Simulation summary

- Sc<sub>2</sub>CuIn in P4/mmm: PBEsol bulk modulus 85 GPa
- caesium niobate in P4mm: PBEsol bulk modulus 69 GPa
- ordered FeSi<sub>0.75</sub>Ge<sub>0.25</sub> in Im-3m: HSE06 bulk modulus 260 GPa
- HfTiGeSi<sub>3</sub> in C2: PET-OMat-S (machine-learned potential) bulk modulus 128 GPa
- Co<sub>4</sub>S<sub>3</sub>OCl<sub>4</sub> in P3m1: r2SCAN+rVV10 bulk modulus 44 GPa
- BaLaPt<sub>2</sub>Zn<sub>2</sub> in P-3m1: r2SCAN bulk modulus 68 GPa
- MnPtBr6 in R-3: PBEsol (remark: not the ground state) bulk modulus 32 GPa
- TaTiWMo in F-43m: PBEsol bulk modulus 223 GPa
- Nb<sub>5</sub>Mo in Cmmm: PBEsol bulk modulus 196 GPa
- zirconium orthosilicate in P6<sub>3</sub>mc: PBEsol bulk modulus 107 GPa [observed: ZrSiO4 (I41/amd): bulk modulus 229.3 GPa (single crystal, 295 K, Voigt-Reuss-Hill average of measured adiabatic elastic constants)]
- CdHgSeTe in I212121: PBEsol bulk modulus 46 GPa
- KY2FeO6 in R-3: CHGNet 0.3.0+D3(BJ) (machine-learned potential) bulk modulus 70 GPa
- In3GaBNP4 in Cm: PET-OMAD-S (machine-learned potential) bulk modulus 86 GPa
- TiTaMo6 in Amm2: PBEsol bulk modulus 250 GPa
- TiAgZnGa in P4mm: PBEsol bulk modulus 119 GPa
- RbNa2AgS2 in Pnnm: SevenNet-l3i5 (machine-learned potential) (remark: doubtful: it relaxed to a cell whose proportions differ from the given one's by over 8%) bulk modulus 16 GPa
- LaFe<sub>2</sub>Al in R-3m: PBEsol bulk modulus 88 GPa
- RbKAuAs in Ama2: PBEsol bulk modulus 21 GPa
- Mg<sub>6</sub>NiPtPd<sub>4</sub> in I4/mmm: BEEF-vdW bulk modulus 91 GPa
- NiAgCu2 in P4mm: PBEsol bulk modulus 164 GPa
- Na<sub>2</sub>H<sub>4</sub>O<sub>2</sub>BrI in Pmm2: PBEsol bulk modulus 18 GPa
- MgZnSn<sub>2</sub>Se<sub>3</sub>Te in Cm: PBEsol bulk modulus 27 GPa
- Ag3Sc2Au2Zn in P-4m2: SevenNet-l3i5 (machine-learned potential) bulk modulus 101 GPa
- NbCr2C2N in Amm2: r2SCAN bulk modulus 333 GPa
- LiZrRhSn in F-43m: PBEsol bulk modulus 138 GPa
- Hf2SSe2Te in P3m1: rVV10 bulk modulus 34 GPa
- CaPt<sub>3</sub>B in P-6m2: PBEsol bulk modulus 185 GPa
- Hg<sub>3</sub>Al<sub>3</sub>S<sub>3</sub>I<sub>2</sub>Br in P31m: r2SCAN bulk modulus 19 GPa
- HfZrSn in I4mm: PBEsol bulk modulus 117 GPa
- Ag<sub>2</sub>CdSiSe<sub>4</sub> in I-42m: PET-OMAD-S (machine-learned potential) bulk modulus 56 GPa
- ScAl2N3 in Imm2: PBEsol bulk modulus 179 GPa
- Cs<sub>3</sub>RbNa<sub>4</sub>Se<sub>2</sub>Te<sub>2</sub> in I4mm: PBEsol bulk modulus 18 GPa